Calculated properties

According to rVV10, C7H6N4Te [P-1, No. 2] (remark: doubtful: the cell isn't fully relaxed) has a bulk modulus of 13 GPa. At the LDA level, SrO [Pm-3m] (at 10 GPa) shows a calculated band gap of 2.56 eV. Measurements on SrO (Fm-3m) at ambient pressure find a band gap of 5.7 eV. At the PET-OMat-S (machine-learned potential) level, the La-Rh-Zn-Ga compound La3Rh2ZnGa2 [Cm, No. 8] shows a transverse speed of sound in a polycrystal of 1.373 km/s and an elastic Debye temperature of 161.0 K. According to optB88-vdW, FeCoCl3I [P1] (remark: doubtful: it includes the strain energy of another functional's geometry) has a formation energy of -0.69 eV/atom. At the PBEsol level, the Ru-In-Pb compound Ru2In3Pb [Pmmm, No. 47] shows a volume of 21.3 Å³/atom. According to PBEsol+SOC, ordered Hf0.5Zr0.5N [P-6m2, No. 187] (remark: doubtful: it includes the strain energy of another functional's geometry) has a formation energy of -1.86 eV/atom. At the r2SCAN level, InHf2C MAX phase (-3% uniaxial strain along [1-100], other dimensions held) shows a mean distance to the nearest neighbour of 2.445 Å, a shortest distance from C to its first shell of neighbours of 2.224 Å and a longest distance from C to its first shell of neighbours of 2.254 Å. At the r2SCAN level, Nb2TaCN2 [P-3m1, No. 164] shows a density of states within about 0.2 eV of the Fermi level of 0.420 states/eV per atom.